DFT results

mBEEF run on Mn2Fe3Al4 [P-3m1, No. 164], at 4 GPa (remark: doubtful: the cells may be in different spin or electronic states, so their differences needn't come from the stated change) finished: density of states within about 0.2 eV of the Fermi level = 0.531 states/eV per atom, spin polarisation near the Fermi level = -25.31 %, largest spin moment on one atom = 2.805 μB
MACE-MPA-0 (machine-learned potential) run on PuIr3B2 [P6/mmm, No. 191], +0.8% biaxial strain in the (0001) plane finished: volume = 14 Å³/atom
r2SCAN meta-GGA run on AlGaV2O8 [P-1] finished: density = 4.771 g/cm³, mean distance to the nearest neighbour = 1.798 Å, lattice constant a = 4.407 Å, lattice constant b = 5.423 Å, lattice constant c = 9.528 Å, mean distance from the Al site to its 6 nearest neighbours = 1.914 Å
PET-OMat-S (machine-learned potential) run on Ti2W2AgCu5 [P4mm, No. 99] finished: formation energy = 0.1 eV/atom
optB88-vdW run on strontium subnitride (Sr2N) [R-3m, No. 166], on the lattice of Ba2N finished: calculated band gap = 0.0 eV
HSE06 hybrid DFT run on Sr3RuFe2O9 [P4/mmm, No. 123] finished: largest spin moment on one atom = 3.831 μB
r2SCAN+SOC run on CuBiSb [I4mm], on the lattice of CuInSb finished: density of states within about 0.2 eV of the Fermi level = 0.537 states/eV per atom
DFT (PBEsol) run on GaB2 [P6/mmm, No. 191] finished: volume = 9 Å³/atom
PET-OMAD-S (machine-learned potential) run on Mg3Lu4Ga [P4/mmm, No. 123] finished: shear modulus (Hill average) = 25.06 GPa, Young's modulus (Hill average) = 64.78 GPa, elastic constant C11 = 71.15 GPa, elastic constant C12 = 44.59 GPa, elastic constant C13 = 46.27 GPa, elastic constant C33 = 56.10 GPa
r2SCAN+D3(BJ) run on C16H8Se3 [P2_12_12_1, No. 19], on the lattice of C16H8S3 finished: hole mass (harmonic mean over directions) = 2.987 m_e
MACE-MPA-0 (machine-learned potential) run on Ni2CoSi [F-43m, No. 216] finished: lowest optical phonon at the zone centre (negative if imaginary) = 195.5 cm⁻¹
SevenNet-0 (machine-learned potential) run on Hf3Ni3Ge2Si [P-62m, No. 189], +2.4% biaxial strain in the (10-10) plane finished: volume = 15 Å³/atom
r2SCAN+D3(BJ) run on NbMo2Se4Te2 [P3m1, No. 156] finished: magnetic moment = 0.1 μB/atom
WC run on Ga2Al3InN6 [P1, No. 1] (remark: doubtful: it includes the strain energy of another functional's geometry) finished: formation energy = -0.9 eV/atom
vdW-DF2 run on Sr2HfSbO6 [P21/c] (remark: doubtful: it includes the strain energy of another functional's geometry) finished: formation energy = -2.9 eV/atom
DFT (PBEsol) run on Li4HfS4 [I-42m] finished: elastic constant C13 = 18.02 GPa, elastic constant C33 = 30.22 GPa, elastic constant C44 = 10.98 GPa, Poisson's ratio (Hill average) = 0.282, longitudinal speed of sound in a polycrystal = 3.929 km/s, transverse speed of sound in a polycrystal = 2.163 km/s
SevenNet-l3i5 (machine-learned potential) run on Ti6NiAs2 [P-62m] finished: elastic constant C44 = 58.24 GPa, Poisson's ratio (Hill average) = 0.359, longitudinal speed of sound in a polycrystal = 5.363 km/s, transverse speed of sound in a polycrystal = 2.517 km/s, elastic Debye temperature = 335.5 K
DFT-LDA run on C10H7Bi3 [P-1], on the lattice of C10H7Sb3 finished: calculated band gap = 0.9 eV
SCAN run on HfSnS2Te2 [Imma], +1.2% biaxial strain in the (001) plane finished: density of states within about 0.4 eV of the Fermi level = 0.281 states/eV per atom
MACE-MPA-0 (machine-learned potential) run on Mg2ScBiO6 [R3] finished: volume = 12 Å³/atom
optB88-vdW run on anti-La2O3-type magnesium nitride, +3% biaxial strain in the (11-20) plane, other dimensions held finished: calculated band gap = 1.3 eV [experiment: unstrained Mg3N2 (Ia-3): band gap 2.8 eV]
DFT-LDA run on ScICl [P1, No. 1], +1.5% biaxial strain in the (001) plane (remark: doubtful: the average over energy may be far from the value at the Fermi level itself, and can even change the other way) finished: density of states within about 0.4 eV of the Fermi level = 0.679 states/eV per atom
r2SCAN meta-GGA run on ordered Sn0.4Ge0.3Si0.3 [Imm2, No. 44] finished: longest distance from Si to its first shell of neighbours = 2.593 Å
DFT (PBEsol) run on Mg3In2O6 [R3m, No. 160] finished: static dielectric constant = 12
GFN1-xTB (tight binding) run on ZrPt7 [Fm-3m, No. 225], -1.5% uniaxial strain along [111] finished: volume = 18 Å³/atom
r2SCAN meta-GGA run on strontium zirconate (SrZrO3) [Pnma, No. 62] finished: volume = 14 Å³/atom [experiment: volume 13.79 Å³/atom (diffraction)]
r2SCAN meta-GGA run on SnGaSiN3 [Cc, No. 9] finished: volume = 13 Å³/atom
DFT (PBEsol) run on ordered Hg0.5Cd0.5Se0.5Te0.5 [P-4m2, No. 115] finished: formation energy = -0.3 eV/atom
MACE-MPA-0 (machine-learned potential) run on PbHgTe2 [C2/m, No. 12] finished: bulk modulus = 36 GPa
r2SCAN meta-GGA run on niobium (Nb) [Im-3m, No. 229] finished: lattice constant a = 3.302 Å, density = 8.573 g/cm³, mean distance to the nearest neighbour = 2.859 Å, shortest distance from Nb to another atom = 2.859 Å [experiment: a = 3.3 Å (body-centred cubic, 300 K, X-ray diffraction), density 8.57 g/cm³ (at STP)]
HLE17 run on WCl6 [R-3] (remark: doubtful) finished: electron effective mass = 1.94 m_e
TASK run on In4GaB2N7 [Imm2, No. 44] finished: calculated smallest direct gap = 0.985 eV